Calculated properties

As measured, NbV (alloy, Im-3m) has a bulk modulus of 153.8 GPa (from elastic constants measured by in-situ neutron diffraction). When NbV [Pm-3m] is calculated with DFT (r2SCAN), the bulk modulus B is 179 GPa.

As measured, GaAs (F-43m) has a bulk modulus of 75 GPa (cubic). When zinc blende gallium monoarsenide [F-43m] is calculated with DFT (PBEsol), the bulk modulus B is 69 GPa.

When HfN4TaZr2 [P-6m2] is calculated with MACE-MPA-0 (machine-learned potential), the bulk modulus B is 277 GPa.

When Ruddlesden-Popper Ba2ZrO4 [I4/mmm] is calculated with DFT (PBEsol), the bulk modulus B is 119 GPa.

We ran DFT (r2SCAN) on WMoC [I-4m2] and found that its bulk modulus B is 314 GPa.

In the lab, In (I4/mmm) shows a bulk modulus of 41.1 GPa (300 K). We ran DFT (PBEsol) on In [I4/mmm] and found that its bulk modulus B is 45 GPa.

When Ti2CN [P4/mmm] (on the lattice of Zr2CN) is calculated with DFT (PBEsol), the bulk modulus B is 81 GPa.

We ran DFT (r2SCAN) on C2NTi2V [I4mm] and found that its bulk modulus B is 290 GPa.

Measurements on unstrained Li2S (Fm-3m) find a bulk modulus of 52 GPa. We ran DFT (PBEsol) on antifluorite dilithium sulfide (+2.4% biaxial strain in the (111) plane) and found that its bulk modulus B is 36 GPa.

When CNTaTi [P4/mmm] is calculated with PET-OMAD-S (machine-learned potential), the bulk modulus B is 289 GPa.

We ran DFT (PBEsol) on Al5Ta [P6322] and found that its bulk modulus B is 115 GPa.

We ran SevenNet-l3i5 (machine-learned potential) on Co6MoTi [P-6m2] and found that its bulk modulus B is 212 GPa.